Simulation summary

Crystal & Symmetry & Method & ΔHf [eV atom⁻¹] & measured \\
\hline
PdAgNaBr6 & R3, no. 146 & r2SCAN+rVV10 & -0.67 & - \\
Al3Ni6Ce & P6/mmm, no. 191 & DFT-PBE & -0.42 & - \\
InTlTeSe & Ima2, no. 46 & rev-vdW-DF2 & -0.42 & - \\
RuCsO3 & P6_3/mmc, no. 194 & DFT (r2SCAN) & -1.28 & - \\
delta-Ni3Nb & - & DFT-PBE & -0.31 & formation enthalpy -127.2 kJ/mol (powder, calorimetry) \\
VI3 & Fddd, no. 70 & r2SCAN+rVV10 & -0.70 & VI3 (phase not stated): formation enthalpy -280.5 kJ/mol, or -0.7268 eV/atom (298 K) \\
Zn(OH)2·H2O & Pc, no. 7 & r2SCAN+rVV10 & -1.19 & - \\
FeZr2P2 & C2/m, no. 12 & DFT (r2SCAN) & -1.17 & - \\
ZrLi2Br6 & Fddd, no. 70 & DFT (r2SCAN) & -1.68 & - \\
AuMn2 & P6_222, no. 180 & DFT (r2SCAN) & -0.23 & - \\
CrLa2O2I4 & P-1, no. 2 & r2SCAN+U & -2.22 & - \\
MoCs2Cl6 & Fm-3m, no. 225 & r2SCAN+U+rVV10 & -1.75 & formation enthalpy -1512 kJ/mol, or -1.741 eV/atom (single crystal, 298 K) \\